Calculated properties

AlB2-type NbB2 (11-22) surface (P6/mmm) by r²SCAN -> surface energy 2.0 J/m2
tetragonal BaLaBi (I4/mmm) by r2SCAN+rVV10 -> volume 40 Å³/atom
Ti4SnN3 (P63/mmc), (10-12) surface by r²SCAN -> surface energy 1.6 J/m2
CaSnO3 (Pnma), temperature: 300, grain: 20, mass of: Ca, mass: 87.6 by Boltzmann equation in r2SCAN, with Ca's mass set to 87.6 -> mean lattice thermal conductivity at 300 K by the Boltzmann equation in r2SCAN, with one element's mass changed 6.28 W/(m K), lattice thermal conductivity in its best direction at 300 K by the Boltzmann equation in r2SCAN, with one element's mass changed 6.42 W/(m K), lattice thermal conductivity in its worst direction at 300 K by the Boltzmann equation in r2SCAN, with one element's mass changed 6.21 W/(m K), ratio of the best direction's lattice thermal conductivity to the worst's at 300 K by the Boltzmann equation in r2SCAN, with one element's mass changed 1.03, mean lattice thermal conductivity with one isotope of each element at 300 K by the Boltzmann equation in r2SCAN, with one element's mass changed 6.35 W/(m K), mean width of the phonons, as a share of their frequency, at 300 K by the Boltzmann equation in r2SCAN, with one element's mass changed 2.41 %
orthorhombic Mg5Ga6 (Cmmm) by r²SCAN -> width of the hyperbolic range of photon energy 0.34 eV, chroma C* 5, lightness L* 83, redness a* 5, yellowness b* -3, least plasma energy over polarisations 3.25 eV
cubic Sr2AuSb (Fm-3m) by r²SCAN -> shear modulus 24 GPa, Young's modulus 60 GPa
tetragonal AgCuGa2Se4 (I-4) by r²SCAN -> formation energy -0.5 eV/atom
orthorhombic Na2CaBi2Nb4O15 (Cmc21) by r²SCAN -> bulk modulus 91 GPa
rhombohedral Y6WO12 (0001) surface (R-3) by r2SCAN+rVV10 -> surface energy 1.1 J/m2
In6TeO12 (R-3) by r²SCAN -> lattice thermal conductivity in its best direction at 300 K by the Boltzmann equation in r2SCAN 6.09 W/(m K)
SrLaMnNbO6 (P21) by r2SCAN, with HSE06's ε∞ -> static dielectric constant 30
Pr2Rh2Cu (C2/c) by r²SCAN -> bulk modulus 96 GPa
orthorhombic LaY2Te4 (Cmcm) by r2SCAN, intrinsic part, bands filled at 300 K -> spin Hall conductivity in r2SCAN with the spin along its own flow 54 ħ/e S/cm, spin Hall conductivity in r2SCAN -68 ħ/e S/cm
Cd2PI (I-42d) by strained cells' stresses (r2SCAN) -> longitudinal modulus, as AMSET was given it 51 GPa
rhombohedral Lu3AlO6 (R-3) by HSE -> calculated band gap 6.1 eV
tetragonal YTaGe (P4/nmm) by r2SCAN+rVV10, for the best-conducting or the mean polarisation (remark: above a zero of ε1 at 0.98 eV that is too damped to count) -> energy of the lowest plasmon for the best-conducting or the mean polarisation 16.92 eV
monoclinic GaAlSe3 (Cc) by r²SCAN -> bulk modulus 35 GPa
tetragonal ordered Sn0.5Si0.5O2 (I-4) by r²SCAN -> shear modulus 13 GPa, Young's modulus 33 GPa
orthorhombic LaNiIn4 (110) surface (Cmcm), nonmagnetic calculation by r²SCAN -> work function 3.6 eV
cubic La2Bi2O7 (Fd-3m) by r2SCAN, for the best-conducting or the mean polarisation -> energy of the lowest plasmon for the best-conducting or the mean polarisation 0.91 eV
orthorhombic K2CuNbSe4 (Fddd) by HSE -> calculated least direct gap 2.70 eV, calculated band gap with spin-orbit coupling 2.49 eV
CdGeO3 ilmenite (R-3) by Boltzmann equation in the hybrid HSE06 -> share of the lattice thermal conductivity that is tunnelling between modes at 300 K by the Boltzmann equation in HSE06 3.95 %, ratio of the best direction's lattice thermal conductivity to the worst's at 300 K by the Boltzmann equation in HSE06 1.39, lattice thermal conductivity in its worst direction at 300 K by the Boltzmann equation in HSE06 6.56 W/(m K), mean width of the phonons, as a share of their frequency, in HSE06 at 300 K 1.8 %, mean lattice thermal conductivity in HSE06 at 300 K 8.26 W/(m K)
antiperovskite Ca3SnO (Pm-3m) by r²SCAN -> lattice thermal conductivity along a at 300 K by the Boltzmann equation in r2SCAN 6.84 W/(m K), lattice thermal conductivity along b at 300 K by the Boltzmann equation in r2SCAN 6.84 W/(m K), lattice thermal conductivity along c at 300 K by the Boltzmann equation in r2SCAN 6.84 W/(m K), free path beyond which half of the heat is carried at 300 K by the Boltzmann equation in r2SCAN 12.8 nm, mean lattice thermal conductivity with one isotope of each element at 300 K by the Boltzmann equation in r2SCAN 7.01 W/(m K), share of the heat-carrying phonons' scattering that is by four-phonon collisions at 300 K by the Boltzmann equation in r2SCAN 10.3 %; vs measured: Ca3SnO (Pm-3m): thermal conductivity 1.7 W/(m K) (polycrystal, doped, 290 K, four-contact measurement)
Hg3SeS2 (C2) by HSEsol -> volume 24 Å³/atom
tetragonal Fe2Pt (I4/mmm) by r²SCAN -> volume 13 Å³/atom
monoclinic Ta6Nb5 (C2/m) by r2SCAN+rVV10 -> density 13.08 g/cm³, energy above competing phases 5 meV/atom, cohesive energy 7.63 eV/atom, states at Fermi level 1.26 per eV per atom
orthorhombic HgZn2Te3 (Imm2) by HSE -> net magnetic moment 0.0 μB/atom
Ba2P2Se6 (P21/c) by r²SCAN -> volume 30 Å³/atom; vs measured: volume 28.68 Å³/atom (diffraction)
hexagonal Ba3(BO3)P (P63/mmc) by BSE on r2SCAN -> linear dichroism of the P K edge 0.08 Mb, depth of the P K edge's first peak under the conduction band by the Bethe-Salpeter equation -0.9 eV
monoclinic Ti5CN4 (101) surface (C2/m) by r²SCAN -> surface energy 1.6 J/m2
monoclinic Ca3Al2P4 (C2/c) by r2SCAN+rVV10 -> volume 22 Å³/atom
tetragonal NpBi3 (I4/mmm) by r²SCAN -> formation energy -0.3 eV/atom